First-principles data

Formula & Symmetry & Case & Method & Result & measured \\
\hline
CSi5 & P-6m2 & Sb substituting for Si (site 5 of 5), 1 in 30 & r2SCAN meta-GGA & DOS near EF (about ±0.4 eV) 0.147 states/eV per atom & - \\
Lu-Sc-Au-Sn compound Lu3ScAu4Sn4 & P-43m, cubic & - & DFT (PBE) & volume 24.2 Å³ per atom & - \\
ordered MgGe0.5Si0.5N2 & P21, monoclinic & Al substituting for Si (Al_Si), 1 in 4 & DFT (PBEsol) & unit cell dimension a 5.440 Å; unit-cell parameter b 5.093 Å; unit cell dimension c 6.559 Å; mean distance between the dopant and its 4 nearest neighbours 1.871 Å; relative variation of the volume per atom 1.485 % & - \\
ordered ZnS0.5Se0.5 & P-4m2, tetragonal & neutral Se vacancy (V_Se), 32-atom cell, from the pure elements & DFT (PBEsol) & E_f 3.43 eV & - \\
BaNiO3-type barium titanium sulfide & - & - & r2SCAN meta-GGA & unit cell dimension a 6.778 Å; unit cell dimension c 5.843 Å; crystallographic density Dx 4.020 g/cc; mean nearest-neighbor separation 2.619 Å; mean interatomic distance between titanium and its 6 nearest neighbouring atoms 2.426 Å & a = 6.756, c = 5.798 Å (diffraction) \\
cadmium zinc telluride (CdZn2Te3) & P3m1, trigonal & - & DFT-LDA & volume 29.0 Å³ per atom & - \\
Au-Ag compound Au2Ag & Immm, orthorhombic & (010) face, 6.1 Å film & DFT-LDA & DOS near EF (about ±0.2 eV) 0.312 states/eV per atom & - \\
Si2GeN4 & P21/m, monoclinic & - & MACE-MPA-0 (machine-learned potential) & volume 11.2 Å³ per atom & - \\